Calculated properties

[revPBE+D3(BJ)] MgCd2ZnTe4 (Cm) (remark: doubtful: it includes the strain energy of another functional's geometry): formation energy = -0.38 eV per atom
[PET-OMAD-S (machine-learned potential)] GeCSi4 (P-1): formation energy = 0.10 eV per atom
[PBE] Au2CuSn (P4mm) (remark: doubtful: it includes the strain energy of another functional's geometry): formation energy = 0.03 eV per atom
[PET-MAD-S 1.6 (machine-learned potential)] In4Ga4SeS3Te4, freestanding sheet: formation energy = -0.55 eV per atom
[PBE] MgPb4SnSe2S4 (Pm): formation energy = -0.63 eV per atom
[r²SCAN] rock-salt YAs (Fm-3m): formation energy = -1.84 eV per atom; vs observed: formation enthalpy = -77.4 kcal/mol (NaCl structure)
[PBE] FeAl (Pm-3m): formation energy = -0.31 eV per atom; vs observed: formation enthalpy = -51.1 kJ/mol (298 K)
[PET-OMat-S (machine-learned potential)] L12 Pd3Au (Pm-3m): formation energy = -0.07 eV per atom
[MACE-MPA-0 (machine-learned potential)] LaAl2GaO6 (lanthanum aluminum gallium oxide) (R3): formation energy = -2.87 eV per atom
[PBE+D3] Li2ZnCl4 (Fd-3m): formation energy = -1.68 eV per atom
[LDA] GeScBiTe4 (I-4m2): formation energy = -0.41 eV per atom
[PBE] ZrGeO4 (Cmmm) (remark: doubtful: it includes the strain energy of another functional's geometry): formation energy = -2.41 eV per atom
[PBE] NbMoN2 (niobium molybdenum nitride) (Imm2) (remark: doubtful: it includes the strain energy of another functional's geometry): formation energy = -0.78 eV per atom
[PET-MAD-S 1.6 (machine-learned potential)] MoSeTe (P2_1/m), freestanding sheet, 1-layer slab (remark: doubtful: it includes the strain energy of another functional's geometry): formation energy = -0.51 eV per atom
[PET-OMAD-S (machine-learned potential)] In2GaP2As (Imm2): formation energy = -0.24 eV per atom
[r²SCAN] intermetallic Ni2AuAg (C2/m) (remark: doubtful: it includes the strain energy of another functional's geometry): formation energy = 0.26 eV per atom
[PBEsol+D3] Al4In2As5P (Cm) (remark: doubtful: it includes the strain energy of another functional's geometry): formation energy = -0.37 eV per atom
[r²SCAN] NaTaO3 (R-3): formation energy = -2.87 eV per atom; vs observed: NaTaO3 (orthorhombic perovskite, Pnma): formation enthalpy = -1378 kJ/mol, or -2.856 eV/atom (powder, 298 K, oxide melt solution calorimetry with thermochemical cycle)
[SevenNet-0 (machine-learned potential)] BaMg2Pb2 (P4/nmm): formation energy = -0.37 eV per atom
[SevenNet-l3i5+D3(BJ) (machine-learned potential)] In2HfSiO7 (Cm): formation energy = -2.43 eV per atom
[PET-OMAD-S (machine-learned potential)] 1T-TiSe2, freestanding sheet, 1-layer slab (remark: doubtful: it includes the strain energy of another functional's geometry): formation energy = -1.12 eV per atom
[PBEsol] SnGe3Si4C8 (R3m): formation energy = 0.17 eV per atom
[r²SCAN] SnSiO4 (Fmmm): formation energy = -2.15 eV per atom
[revPBE+D3(BJ)] Sb2STe2 (C2/m) (remark: doubtful: it includes the strain energy of another functional's geometry): formation energy = -0.12 eV per atom